formula	symmetry	case	method	remark	result	observed
CdZn2O3	P63mc	As substituting for O (next to 3 Cd and 1 Zn), 1 in 18	LAK	doubtful: the moment doesn't fit the electron count, so bands are partly filled on this k-mesh	calculated E_gap (HOMO-LUMO) 0.000 eV	-
copper(I) iodide	No. 156	-	LDA	-	V/N 24 Å3/atom	CuI (F-43m): volume 29.08 Å³/atom (diffraction)